La3FeAl2O9 in P4/mmm / PBEsol / unit-cell edge length a 3.773 Å / cell parameter along the c axis 11.39 Å / density 6.870 g/cm3 / average distance from each atom to its closest neighbor 2.041 Å
rubidium cadmium arsenide RbCd$_{4}$As$_{3}$ in R-3m, -1% biaxial strain in the (0001) plane / PBE / unit-cell edge length a 4.516 Å / cell parameter along the c axis 37.89 Å / density 5.658 g/cm3 / average distance from each atom to its closest neighbor 2.817 Å / shortest As–X distance (X in the first shell) 2.679 Å / largest As–ligand distance in the first coordination shell 3.262 Å; vs experiment: unstrained RbCd4As3 (R-3m): a = 4.475, c = 36.946 Å (200 K, diffraction)
Ag2TaNbO6 in R-3, -1% uniaxial strain along [0001] / PBEsol / unit-cell edge length a 5.490 Å / cell parameter along the c axis 13.69 Å / density 8.166 g/cm3 / average distance from each atom to its closest neighbor 2.063 Å / shortest Ag–X distance (X in the first shell) 2.362 Å / largest Ag–ligand distance in the first coordination shell 2.362 Å
MoS$_{3}$SeTa in P-3m1, +2.4% uniaxial strain along [11-20] / PBE+D3(BJ) / unit-cell edge length a 3.260 Å / cell parameter along the c axis 24.28 Å / density 6.618 g/cm3 / average distance from each atom to its closest neighbor 2.447 Å / shortest S–X distance (X in the first shell) 2.415 Å / largest S–ligand distance in the first coordination shell 2.451 Å
ordered Cd$_{0.6}$Zn$_{0.4}$O in R-3m, +2% uniaxial strain along [0001] / PBE / unit-cell edge length a 3.216 Å / cell parameter along the c axis 40.92 Å / density 7.447 g/cm3 / average distance from each atom to its closest neighbor 2.271 Å / shortest Cd–X distance (X in the first shell) 2.361 Å / largest Cd–ligand distance in the first coordination shell 2.379 Å
SeTe$_{3}$VW in P3m1, +2.4% biaxial strain in the (0001) plane / rev-vdW-DF2 / unit-cell edge length a 3.570 Å / cell parameter along the c axis 13.51 Å / density 7.758 g/cm3 / average distance from each atom to its closest neighbor 2.674 Å / shortest Se–X distance (X in the first shell) 2.592 Å / largest Se–ligand distance in the first coordination shell 2.592 Å
CdCs$_{2}$O$_{6}$Se$_{2}$ in R-3m, +0.75% biaxial strain in the (10-10) plane / LDA / unit-cell edge length a 5.738 Å / cell parameter along the c axis 20.31 Å / density 5.401 g/cm3 / average distance from each atom to its closest neighbor 2.014 Å / shortest Cd–X distance (X in the first shell) 2.299 Å / largest Cd–ligand distance in the first coordination shell 2.314 Å; vs experiment: unstrained CdCs2O6Se2 (R-3m): a = 5.825, c = 20.801 Å (298 K, diffraction)
ordered Mg$_{0.5}$Zn$_{0.5}$O in P4mm, +1.5% uniaxial strain along [001] / PBEsol / unit-cell edge length a 2.990 Å / cell parameter along the c axis 12.90 Å / density 5.254 g/cm3 / average distance from each atom to its closest neighbor 2.114 Å / shortest Mg–X distance (X in the first shell) 2.114 Å / largest Mg–ligand distance in the first coordination shell 2.150 Å